First-principles data

(1 0 0) Al2In3P3As2 surface (space group Imm2, #44), t_film = 8.2 Å by DFT-r2SCAN → theoretical band-gap energy 1.40 eV
Ga2NP (space group Cm, #8) by DFT-HSE06 → theoretical band-gap energy 0.58 eV
ScSbSeTe2 (space group C2/m), sheet, 1 layer by DFT (LDA) → theoretical band-gap energy 0.87 eV
Y4RuCu3 (space group P4/mmm), (110) surface, 12.0 Å film by DFT-PBEsol → theoretical band-gap energy 0.00 eV
Cu2NiCo4 (space group R-3m, #166) by DFT-PBEsol → theoretical band-gap energy 0.00 eV
Co5Mo3 (space group Cmmm, #65) by DFT-r2SCAN → theoretical band-gap energy 0.00 eV
Si3GeC4 (space group Amm2, #38) by N12 → theoretical band-gap energy 2.02 eV
NbTlOBr4 (space group C2, #5), 2D sheet, 2 layers thick by DFT-HSE06 → theoretical band-gap energy 1.89 eV
(1 1 0) Co3MnB2 surface (space group Fmm2, #42), t_film = 3.6 Å by HSE03 → theoretical band-gap energy 0.00 eV
Sr6N2BiSb (space group Fm-3m, #225) by DFT (LDA) → theoretical band-gap energy 0.26 eV
TiSSe (space group Cmc21, #36) by r²SCAN+D3(BJ) → theoretical band-gap energy 0.00 eV
In2Sb4Te9 (space group Cm, #8), 2D sheet, 2 layers thick by sX-LDA → theoretical band-gap energy 0.53 eV
TlCl (space group Fm-3m), (001) surface, 19.0 Å film by TASK → theoretical band-gap energy 4.86 eV; vs lab value: bulk TlCl (Pm-3m): band gap 3.2 eV (single crystal, luminescence excitation spectra)
(1 1 0) ZnAu2Ni surface (space group P4mm, #99), t_film = 4.0 Å by DFT-HSE06 → theoretical band-gap energy 0.00 eV
Sn6InNi4 (space group I-42m, #121) by optB86b-vdW → theoretical band-gap energy 0.00 eV
(0 1 0) Zn3CdTe4 surface (space group Cm, #8), t_film = 8.7 Å by DFT-HSE06 → theoretical band-gap energy 2.53 eV
(1 1 0) CuLa3O6 surface (space group P2/m, #10), t_film = 12.6 Å by DFT-HSE06 → theoretical band-gap energy 2.23 eV
(10-11) aluminium diboride surface (space group P6/mmm, #191), t_film = 6.1 Å by DFT-HSE06 → theoretical band-gap energy 0.00 eV
GaRhZr (space group P-62m, #189) by PBEsol+DMFT → theoretical band-gap energy 0.00 eV
GaHf3O (space group Cmcm, #63) by DFT-HSE06 → theoretical band-gap energy 0.00 eV
(11-20) Al3Rh surface (space group P63/mmc, #194), t_film = 8.5 Å by DFT-HSE06 → theoretical band-gap energy 0.00 eV
(11-20) CuUGe surface (space group P-6m2, #187), t_film = 4.1 Å by DFT-HSE06 → theoretical band-gap energy 0.00 eV
Al4PbBaO8 (space group Pm, #6) by DFT-PBEsol → theoretical band-gap energy 4.04 eV
(0 1 0) IrY2Si surface (space group Amm2, #38), t_film = 6.2 Å by optB88-vdW → theoretical band-gap energy 0.00 eV
Pb4Sr2I5Br7 (space group Pm, #6) by vdW-DF2 → theoretical band-gap energy 2.18 eV
(1 0 0) PdRhLaSbAs surface (space group P4/nmm, #129), t_film = 17.9 Å by TASK → theoretical band-gap energy 0.00 eV
(1 0 1) Al4Mo2Sc surface (space group I4/mmm, #139), t_film = 4.1 Å by DFT-r2SCAN → theoretical band-gap energy 0.00 eV
Ga3CoHf3 (space group C2/m, #12) by DFT-HSE06 → theoretical band-gap energy 0.00 eV
(0 1 0) InPt2Y surface (space group P21/m, #11), t_film = 8.7 Å by DFT-HSE06 → theoretical band-gap energy 0.00 eV
PtSn4 (space group P4/nbm), (001) surface, 11.2 Å film by DFT-r2SCAN → theoretical band-gap energy 0.00 eV; vs lab value: bulk PtSn4 (orthorhombic PtSn4 type, Ccce): band gap 0 eV (metallic, no gap)
ZrSSe (space group Pmn21, #31) by HSE06+D3 → theoretical band-gap energy 1.43 eV; vs lab value: ZrSSe (alloy, P-3m1): band gap 1.32 eV (optical absorption)
(0001) Ru3Nb surface (space group P63/mmc, #194), t_film = 6.5 Å by rev-vdW-DF2 → theoretical band-gap energy 0.00 eV; vs lab value: bulk Ru3Nb (phase not stated): band gap 0 eV (a metal, no gap)